DFT results

hexagonal La₃NiInS₇ in P6₃, antimony replacing sulfur (Sb_S) (site 1 of 3), 1/14 substitution; hybrid DFT (HSE06) (remark: not the ground state); calculated largest gap near EF 0.985 eV; calculated HOMO-LUMO gap 0.447 eV; net spin magnetization integrated over the cell 3 μB; largest on-site spin moment 1.516 μB
orthorhombic ordered K₀.₂Na₀.₈I in Immm, neutral potassium antisite on the sodium site (K_Na) (site 1 of 2), 30-atom host supercell; hybrid DFT (HSE06); calculated largest gap near EF 4.621 eV; calculated HOMO-LUMO gap 4.621 eV
monoclinic AgAuS₂ in P2₁/c, neutral silver vacancy (V_Ag), 32-atom host supercell; hybrid DFT (HSE06); calculated largest gap near EF 0.783 eV; calculated HOMO-LUMO gap 0.000 eV
trigonal ZrPd₂O₆ in P3̄1m, iridium replacing palladium (Ir_Pd), 1/6 substitution; DFT-PBEsol (remark: doubtful); calculated largest gap near EF 0.393 eV
tetragonal PtS in P4₂/m, bismuth replacing platinum (Bi_Pt) (site 1 of 3), with 12.5% bismuth; hybrid DFT (HSE06); calculated largest gap near EF 0.253 eV; calculated HOMO-LUMO gap 0.000 eV; vs experiment: undoped PtS (P42/mmc): band gap 1.4 eV (powder, diffuse reflectance)
Ba2MgAs2 in Cmc21, Cs substituting for Ba (7-fold site), 1 in 12; DFT (r2SCAN); calculated largest gap near EF 1.294 eV; calculated HOMO-LUMO gap 0.000 eV
InSiTe3 in P-31m, Au substituting for Te, 1 in 18; hybrid DFT (HSE06); calculated largest gap near EF 0.463 eV; calculated HOMO-LUMO gap 0.000 eV
monoclinic ordered InP₀.₇₅As₀.₂₅ in Pm, zinc replacing indium (Zn_In) (site 1 of 8), 1/16 substitution; hybrid DFT (HSE06); calculated largest gap near EF 1.008 eV; calculated HOMO-LUMO gap 0.000 eV
CsSrSbBr6 in P312; RS-DDH; calculated largest gap near EF 5.122 eV; calculated HOMO-LUMO gap 5.122 eV
Ta2O5 in Pmmn, V substituting for Ta, 12.5% V; hybrid DFT (HSE06); calculated largest gap near EF 3.204 eV; calculated HOMO-LUMO gap 3.204 eV; vs experiment: undoped Ta2O5 (phase not stated): band gap 3.9 eV
Sr3CoC3N3 in P63/m, Fe substituting for Co, 1 in 4; hybrid DFT (HSE06); calculated largest gap near EF 0.848 eV; calculated HOMO-LUMO gap 0.464 eV; net spin magnetization integrated over the cell 1 μB; largest on-site spin moment 1.081 μB
tetragonal Cu₂CoSnSe₄ in I4̄2m, germanium replacing tin (Ge_Sn), 1/4 substitution; HISS; calculated largest gap near EF 1.695 eV; calculated HOMO-LUMO gap 1.695 eV; net spin magnetization integrated over the cell 0.000 μB; largest on-site spin moment 2.643 μB
monoclinic ordered Mg₀.₆₂₅Zn₀.₃₇₅O in P2/m; MS0; calculated largest gap near EF 3.457 eV; calculated HOMO-LUMO gap 3.457 eV
monoclinic SnGe₅SSe₅ in Pm; hybrid DFT (HSE06); calculated largest gap near EF 0.422 eV; calculated HOMO-LUMO gap 0.422 eV
monoclinic Li₂CrCl₄ in C2/c, neutral lithium vacancy (V_Li) (6-fold site), 28-atom host supercell; hybrid DFT (HSE06) (remark: not the ground state; doubtful); calculated largest gap near EF 1.756 eV
wurtzite BeO; PBEsol+D3(BJ); calculated largest gap near EF 7.453 eV; calculated HOMO-LUMO gap 7.453 eV; vs experiment: band gap 10.6 eV